First-principles data

Task: estimate the r²SCAN result for hexagonal RuZrSi in P-62m, no. 189.
Answer: average volume per atom 16 Å³ per atom
As measured, RuZrSi (P-62m) has a volume of 15.78 Å³/atom (diffraction).

Task: estimate the r²SCAN+rVV10 result for a 2D sheet of monoclinic SbPO₄ (antimony orthophosphate) in P2₁/m, no. 11 (layer number N = 1).
Answer: EA 2.0 eV

Q: What does PBEsol give for PtPdSi in C2/m?
A: The a-axis length is 7.061 Å, the unit-cell parameter b is 3.929 Å, the c lattice constant is 7.100 Å, the density is 12.01 g/cm3, the ⟨d_NN⟩ is 2.449 Å and the conventional unit-cell parameter β is 112.2 degrees.

Task: estimate the LDA result for a (111)-oriented surface of cubic NiSi₂ (nickel disilicide) in Fm-3m, no. 225 (15.7 Å thick film) (remark: doubtful: it includes the strain energy of another functional's geometry).
Answer: surface formation energy 1.3 J/m²

Task: estimate the PET-OMat-S+D3(BJ) (machine-learned potential) result for monoclinic InSb₃Se₃Te₃ in Pm, no. 6.
Answer: lowest optical phonon frequency at Γ (imaginary shown as negative) 46.81 cm-1

Q: What does HSE06 give for MgVF5 in C2/c?
A: The calculated bandgap is 3.3 eV.

Q: What does PBE give for orthorhombic Ga₂AlInSb₄ in Pmm2, no. 25?
A: The compression modulus is 43 GPa.

Task: estimate the TPSS result for a barium substitutional on potassium in buetschliite (CaK₂C₂O₆) (1/8 substitution).
Answer: calculated maximum gap around the Fermi energy 4.547 eV and calculated energy gap between occupied and unoccupied states 0.000 eV

Task: estimate the r²SCAN result for zinc-blende indium monophosphide in F-43m, no. 216.
Answer: calculated bandgap 0.9 eV
When it is measured, the band gap is 1.35 eV (cubic (-43m)).

Task: estimate the HSE06@PBE result for a monoclinic ordered Ge₀.₂Si₀.₈(100) slab in C2/m, no. 12 (11.3 Å slab, dangling bonds saturated with H).
Answer: IP 5.1 eV

Task: estimate the PBE result for a tetragonal AgO₄I(110) slab in I-42m, no. 121 (7.4 Å thick film).
Answer: IP 6.7 eV

Q: What does PBE give for a trigonal VTaC(11-20) slab in P3m1, no. 156 (6.1 Å thick film)?
A: The mean density of states in a window of roughly ±0.2 eV centred on E_F is 1.017 states/eV per atom.

Task: estimate the r²SCAN result for the neutral vacancy in hexagonal Be (beryllium) in P6₃/mmc, no. 194 (calculated in a cell of 72 atoms).
Answer: mean density of states in a window of roughly ±0.4 eV centred on E_F 0.087 states/eV per atom

Q: What does PBEsol give for a titanium substitutional on yttrium in cubic ScYF₆ in Fm-3m, no. 225 (1/4 substitution)?
A: The substitutional energy is 3.7 eV.

Task: estimate the PBEsol result for a trigonal ordered Mg₀.₅Hg₀.₅O(11-20) slab in P3m1, no. 156 (10.1 Å thick film).
Answer: EA 6.0 eV

Q: What does PBE+D3(BJ) give for a neutral arsenic vacancy (3-fold site) in monoclinic As₂S₃ (arsenious sulfide) in C2/m, no. 12 (calculated in a cell of 30 atoms)?
A: The calculated maximum gap around the Fermi energy is 0.962 eV and the calculated energy gap between occupied and unoccupied states is 0.000 eV.
As measured, undoped As2S3 (phase not stated) has a band gap of 2.6 eV.

Task: estimate the r²SCAN+D3(BJ) result for the (11-20) surface of Al3PAs2 in P3m1 (4.0 Å film).
Answer: IP 6.0 eV

Task: estimate the PBEsol result for the (11-20) surface of HfSiC2 in R3m (8.2 Å film).
Answer: EA 3.1 eV

Q: What does PBEsol give for a WC-type vanadium(IV) carbide(11-20) slab (5.6 Å thick film)?
A: The work function is 3.7 eV.
Measurements on VC (Fm-3m) find a work function of 3.85 eV (298 K).

Q: What does PBE give for 9R-zinc monosulfide in R3m, no. 160?
A: The a-axis length is 3.849 Å and the c lattice constant is 28.36 Å.
Experiment gives ZnS (R3m) a = 3.82, c = 28.08 Å (9R, hexagonal axes).

Task: estimate the r²SCAN result for Cr3Si-type HgTi₃.
Answer: mean density of states in a window of roughly ±0.4 eV centred on E_F 0.976 states/eV per atom

Task: estimate the PET-OMAD-S (machine-learned potential) result for orthorhombic Al₂ScYN₄ in Pmmm, no. 47.
Answer: highest zone-center phonon frequency of the computed cell 723.2 cm-1

Q: What does PBE+D3(BJ) give for a 2D sheet of 2H-stannic sulfide in P-3m1, no. 164 (2 ML)?
A: The ⟨d_NN⟩ is 2.585 Å, the thickness excluding van der Waals radii is 8.784 Å and the mean interlayer distance is 5.818 Å.

Task: estimate the RPBE result for an orthorhombic SnCs₂Br₂I₄(110) slab in Imm2, no. 44 (13.7 Å thick film) (remark: doubtful: it includes the strain energy of another functional's geometry).
Answer: surface formation energy 0.0 J/m²